First-principles data

[evGW@r²SCAN] monoclinic Cu4Zr2Te5S in Cm, no. 8, +4.5% biaxial strain in the (001) plane, other dimensions held: calculated band gap = 0.90 eV
[SCC-DFTB+LJ (tight binding)] C24H18N6 in P-1: calculated band gap = 0.31 eV
[r²SCAN-L] orthorhombic Au2Ag6Bi in Immm, no. 71, at 6 GPa: calculated band gap = 0.00 eV
[HSE06@PBE] Zn2SiO4 phase II, -1% uniaxial strain along [001]: calculated band gap = 4.69 eV [measured: unstrained Zn2SiO4 (willemite, R-3): band gap 5.4 eV]
[GAM] YAg2Al2 in I4/mmm (remark: doubtful: it relaxed to a cell whose proportions differ from the given one's by over 8%): calculated band gap = 0.00 eV
[CAM-B3LYP] triclinic C5H5BrNO4Re in P-1, no. 2, at 1 GPa: calculated band gap = 7.10 eV
[DFT (PBEsol)] monoclinic Sn2Pb2SeTe3 in C2/m, no. 12 (remark: doubtful: the gap is so narrow that the bands may be crossed or inverted): calculated band gap = 0.07 eV
[TPSSh] Sr2Ca2Sb2S in I4/mmm: calculated band gap = 1.33 eV
[HSE03] tetragonal Zr8Ru3Pd in P4/mmm, no. 123: calculated band gap = 0.00 eV
[mBEEF] Hf3RuRh2 in P4/mmm: calculated band gap = 0.00 eV
[WC] tetragonal Tl2ZnF4 in I4/mmm, no. 139, -1% biaxial strain in the (001) plane: calculated band gap = 3.49 eV
[HSE06 hybrid DFT] ZnSe in P63mc: calculated band gap = 2.52 eV [measured: ZnSe (F-43m): band gap 2.58 eV (298 K)]
[HSE06+D3] monoclinic C8H8I4 in P2_1/c, no. 14: calculated band gap = 3.57 eV
[N12-SX] cubic BiTe in Fm-3m, no. 225: calculated band gap = 0.00 eV
[HSE06 hybrid DFT] monoclinic Cd4ZnSTeSe3 in C2, no. 5, +2.4% uniaxial strain along [010]: calculated band gap = 1.44 eV
[HSE06 hybrid DFT] tetragonal LaFe2CoC in P4/mmm, no. 123 (remark: doubtful: the cell isn't fully relaxed): calculated band gap = 0.00 eV
[HSE06 hybrid DFT] rhombohedral BiAlO3 in R3c, no. 161: calculated band gap = 4.21 eV
[r2SCAN meta-GGA] WCr4 in I4/m: calculated band gap = 0.00 eV
[HSE06 hybrid DFT] orthorhombic MnIr2 in Cmcm, no. 63 (remark: not the ground state; doubtful): calculated band gap = 0.00 eV
[M08-SO] tetragonal Na4UO5 in I4/m, no. 87: calculated band gap = 8.08 eV
[DFT-LDA] TaSeS in R-3m: calculated band gap = 0.00 eV [measured: TaSeS (1T, P-3m1): band gap 0 eV (a metal, no gap)]
[HISS] rhombohedral AgCu2Bi4 in R-3m, no. 166: calculated band gap = 0.00 eV
[HSE06 hybrid DFT] orthorhombic Y3GaO6 in Cmc2_1, no. 36, +0.8% uniaxial strain along [100]: calculated band gap = 5.42 eV [measured: unstrained Y3GaO6 (Cmc21): band gap 5.49 eV (powder, UV-visible absorption)]
[PBE0] TiZrSnS6 in R3: calculated band gap = 1.85 eV